Calculated properties

DFT-PBEsol run on ThCr2Si2-type Ru2BaAs2 (I4/mmm, #139), (101) surface plane, d_slab = 4.0 Å (remark: doubtful: the gap is so narrow that the bands may be crossed or inverted) finished: calculated smallest direct gap = 0.074 eV
DFT (LDA) run on NbTaN2 (Imm2, #44), (100) surface plane, d_slab = 4.4 Å finished: average nearest-neighbour interatomic distance = 2.080 Å, distance between the top and bottom atomic planes of the slab = 2.777 Å, minimum interatomic distance = 2.025 Å
DFT-PBEsol run on PNbS4 (I-4, #82), (100) surface plane, d_slab = 11.3 Å (remark: doubtful: the cells may differ in a second way, such as a distortion that only some of them made, so their differences needn't come from the stated change) finished: valence band maximum below the vacuum level = 6.3 eV
DFT-PBEsol run on GaBAsSb (R3m, #160) finished: calculated bandgap = 0.6 eV
DFT-r2SCAN run on Al2MnO4 spinel (Fd-3m, #227), V_O^0, 56-atom supercell finished: average outward relaxation of the first-neighbor shell around the defect = -0.072 Å, largest displacement magnitude among host-lattice atoms = 0.333 Å
DFT-PBE run on zinc-blende InP (F-43m), (110) surface, 10.4 Å film finished: conduction band minimum below the vacuum level = 4.1 eV [measured: electron affinity 4.38 eV (single crystal, (110) face, photoelectric threshold minus gap)]
DFT-PBEsol run on AlGa3In4N8 (Cm, #8), Cd_In (site 2 of 4), 1 in every 8 substituted finished: unit cell dimension a = 12.31 Å, b lattice parameter = 3.315 Å, lattice constant c = 11.70 Å, average distance from the dopant site to its 4 nearest neighbors = 2.208 Å, ΔV_atom/V_atom = -0.003 %
DFT-r2SCAN run on Nb2Ta2ZrHfN6 (Cm, #8) finished: D(E) averaged from about 0.4 eV below to about 0.4 eV above E_F = 0.316 states/eV per atom
r2SCAN+D3(BJ) run on GaInSe2 (P3m1, #156) finished: harmonic mean of the directional hole effective masses = 0.206 mₑ
DFT-HSE06 run on zinc-blende GeC, V_C^0, 32-atom supercell finished: calculated largest gap near E_F = 1.249 eV, calculated E_gap (HOMO-LUMO) = 0.000 eV, largest single-site spin moment (m_max) = 0.196 Bohr magnetons
MEAM (force field) run on L12 Ni3Ti (Pm-3m, #221), (111) surface plane, d_slab = 8.2 Å finished: surface energy γ = 2.1 J m-2
BLYP run on GeSi2 (C2/c, #15) finished: calculated bandgap = 0.6 eV
DFT-PBEsol run on W (Im-3m, #229), (110) surface plane, d_slab = 11.2 Å finished: D(E) averaged from about 0.2 eV below to about 0.2 eV above E_F = 0.705 states/eV per atom
DFT-PBE run on rock-salt PbSe (Fm-3m) (remark: doubtful: the gap is so narrow that the bands may be crossed or inverted) finished: calculated smallest direct gap = 0.136 eV [measured: smallest direct gap 0.29 eV (rocksalt, 300 K)]
DFT-r2SCAN run on W2NbCN2 (C2, #5), (100) surface plane, d_slab = 6.1 Å finished: D(E) averaged from about 0.2 eV below to about 0.2 eV above E_F = 0.436 states/eV per atom
DFT-PBE run on Ti2LaKO6 (I-42m, #121), (100) surface plane, d_slab = 8.3 Å finished: valence band maximum below the vacuum level = 6.0 eV
HSE06@PBE run on wurtzite CdS (P63mc, #186), (11-20) surface plane, d_slab = 12.6 Å finished: valence band maximum below the vacuum level = 6.7 eV [measured: CdS (P63mc): ionisation energy 7.26 eV (photoemission)]
DFT-PBEsol run on NiIrGeSi (Pmc21, #26), (010) surface plane, d_slab = 5.9 Å finished: surface energy γ = 2.8 J m-2
DFT-PBE run on AlAg (P-6m2, #187), Si_Al, -0.8% equibiaxial strain parallel to (0001), Si doping level 12.5% finished: D(E) averaged from about 0.4 eV below to about 0.4 eV above E_F = 0.300 states/eV per atom
DFT-PBEsol run on AlBP2 (P-4m2, #115) finished: volume = 16 A^3/atom
DFT-r2SCAN run on Ta5NbSb2 (P-4m2) finished: formation enthalpy = -0.2 eV atom⁻¹
MACE-MPA-0+D3(BJ) (machine-learned potential) run on WSeTe, Sb substituting for W in a sheet, 1 in 12 finished: substitution energy E_sub = 2.0 eV
HSE03 run on Ti2La2O7 pyrochlore, vanadium substitutional on titanium, 1 in every 8 substituted (remark: doubtful) finished: calculated largest gap near E_F = 2.526 eV [measured: undoped Ti2La2O7 (monoclinic perovskite, P21): band gap 3.8 eV]
vdW-DF-cx run on TiMoSe2Te2 (P3m1, #156), P_Se (next to 3 Ti), 1 in every 8 substituted finished: D(E) averaged from about 0.4 eV below to about 0.4 eV above E_F = 0.367 states/eV per atom
DFT-r2SCAN run on CoScSi (Pnma, #62), (010) surface plane, d_slab = 6.0 Å (remark: doubtful: it includes the strain energy of another functional's geometry) finished: surface energy γ = 2.2 J m-2
MACE-MPA-0+D3(BJ) (machine-learned potential) run on Zn3Cd2HgS6 (Pm) finished: compression modulus = 68 GPa
MS2 run on Hf3S4Se2, Br_S (site 1 of 2) in a sheet, dopant: Br, 25% finished: calculated largest gap near E_F = 0.954 eV, calculated E_gap (HOMO-LUMO) = 0.000 eV
DFT-PBEsol run on ThCo2Si2 (I4/mmm), (100) surface, 8.0 Å film finished: surface energy γ = 1.9 J m-2
DFT-PBEsol run on Al2InSc2N5 (C2/m, #12), Si_N (next to 1 Al, 2 In and 3 Sc), 1 in every 15 substituted finished: unit cell dimension a = 10.23 Å, b lattice parameter = 3.141 Å, lattice constant c = 7.835 Å, average distance from the dopant site to its 6 nearest neighbors = 2.442 Å, ΔV_atom/V_atom = 6.160 %
DFT-PBE run on Hg2Cd3S3Se2 (R3m, #160), (11-20) surface plane, d_slab = 4.3 Å finished: conduction band minimum below the vacuum level = 4.1 eV
r2SCAN+rVV10 run on Al2O3 (R-3, #148), V_Al^0 (site 3 of 3), 40-atom cell, O-rich growth conditions (remark: doubtful: it includes the strain energy of another functional's geometry) finished: E_form = 3.6 eV
LAK run on SnGeTe2 (Cm, #8) (remark: doubtful: it includes the strain energy of another functional's geometry) finished: formation enthalpy = 0.0 eV atom⁻¹